First-principles data

We ran PET-OMat-S (machine-learned potential) on La$_8$PdSn$_2$ in No. 12 (remark: without LO-TO splitting) and found that its highest-frequency Γ mode without LO–TO splitting is 125 cm-1.

We ran Stillinger-Weber (force field) on CdZn$_3$Se$_2$Te$_2$ in No. 156 and found that its average volume per atom is 27 Å^3/atom.

We ran r2SCAN+D3(BJ) on Zr2TaSe5Te in Cm and found that its DOS within ~0.2 eV of E$_F$ is 0.354 states/eV per atom.

We ran vdW-DF-cx on Ta2Sn in I4/mmm and found that its DOS within ~0.4 eV of E$_F$ is 0.494 states/eV per atom.

We ran r2SCAN+D3(BJ) on the (10$\bar{1}$0) surface of ScAl$_5$N$_6$ in No. 157 (4.8 Å slab) and found that its ionization potential (IP) is 5.8 eV.

When the (10$\bar{1}$0) surface of ZnPbF$_6$ in No. 148 (4.6 Å slab) is calculated with DFT-PBEsol, the surface formation energy is 0.5 J/m^2.

We ran DFT-r2SCAN on a neutral O monovacancy (V$_\text{O}$) (site 1 of 3) in SrIrZnO$_5$ in No. 15 (simulation box of 32 atoms) and found that its largest displacement of a host atom is 0.952 angstrom.

We ran HSE06+D3(BJ) on a sheet of Sb$_2$Te$_5$ in No. 12 (thickness of 3 layers) and found that its computed VBM–CBM gap is 0.8 eV.

When Ag4Zn2Ga5 in C2/m is calculated with MACE-MPA-0 (machine-learned potential), the average volume per atom is 17 Å^3/atom.

When NbB$_3$ in No. 15 is calculated with WC, the DOS within ~0.4 eV of E$_F$ is 0.248 states/eV per atom.

We ran DFT-HSE06 on the (101) surface of Nb$_5$Ir$_4$Rh in No. 123 (5.6 Å slab) and found that its DOS within ~0.2 eV of E$_F$ is 0.606 states/eV per atom.

We ran DFT-r2SCAN on a neutral Mo vacancy (site 1 of 2) in Ta3Mo2Cr3N4 in P4mm (48-atom cell) (remark: doubtful) and found that its DOS within ~0.4 eV of E$_F$ is 0.379 states/eV per atom, its spin polarization P close to the Fermi level is -2.10 %, its net spin magnetic moment per cell is 10.8 μ_B and its max. atomic spin moment m$_s$ is 2.393 μ_B.

We ran GAM on the (100) surface of CaRhSiN in P4/nmm (3.9 Å film) (remark: doubtful) and found that its WF is 3.4 eV.

When neutral interstitial F (F$_\text{i}$) in Sn$_2$GeSiO$_8$ in No. 44 (simulation box of 36 atoms) is calculated with DFT-HSE06, the computed max. energy gap near E$_F$ is 3.701 eV, the computed E$_{LUMO}$ − E$_{HOMO}$ is 3.701 eV, the net spin magnetic moment per cell is 1 μ_B and the max. atomic spin moment m$_s$ is 0.573 μ_B.

When substitutional Pt on the Sc site (Pt$_\text{Sc}$) in delafossite ScCuO$_2$ in No. 166 (1 in every 7 substituted) is calculated with TM, the computed max. energy gap near E$_F$ is 1.112 eV and the computed E$_{LUMO}$ − E$_{HOMO}$ is 0.000 eV. In experiments on undoped ScCuO2 (3-layer polytype, R-3m), the optical gap is 3.88 eV (powder, UV-vis absorption spectra).

We ran DFT-HSE06 on Cs substituting for K (site 2 of 2) in K2Cu2GeS4 in P2/c (1 in 8) and found that its computed max. energy gap near E$_F$ is 2.649 eV and its computed E$_{LUMO}$ − E$_{HOMO}$ is 2.649 eV. In experiments on undoped K2Cu2GeS4 (monoclinic), the band gap is 2.3 eV (single crystal).

When the (100) surface of ordered CdS$_{0.2}$Se$_{0.8}$ in No. 82 (14.3 Å slab) is calculated with HISS, the computed minimum direct band gap is 1.767 eV.

When CoRhAs2P2 in Pc is calculated with MACE-MPA-0 (machine-learned potential), the K$_0$ is 161 GPa.

We ran PBEsol+DMFT on substitutional Cr on the Ag site (Cr$_\text{Ag}$) in 2H delafossite AgAlO$_2$ (1 in every 8 substituted) and found that its largest local d moment surviving at long times in the paramagnet is 4.621 μ_B and its maximum short-time (τ = 0) d-shell moment is 4.663 μ_B.

When the (100) surface of AgGa$_2$AsSe$_2$ in No. 119 (4.0 Å slab) is calculated with HSE12, the ionization potential (IP) is 5.0 eV.

When Mg substituting for In in Zr2AgIn in I4/mmm (1 in 8) is calculated with DFT-PBEsol, the DOS within ~0.4 eV of E$_F$ is 0.935 states/eV per atom.

We ran DFT-r2SCAN on CaLaAsSe in No. 160 and found that its electron effective mass m* is 0.36 m₀.

We ran DFT (LDA) on the (010) surface of Sr$_2$AlGeP in No. 11 (16.9 Å slab) and found that its electron affinity χ is 2.9 eV.

We ran PET-MAD-S 1.6 (machine-learned potential) on the (100) surface of NbRh$_2$Zn in No. 139 (4.0 Å slab) and found that its surface formation energy is 2.1 J/m^2.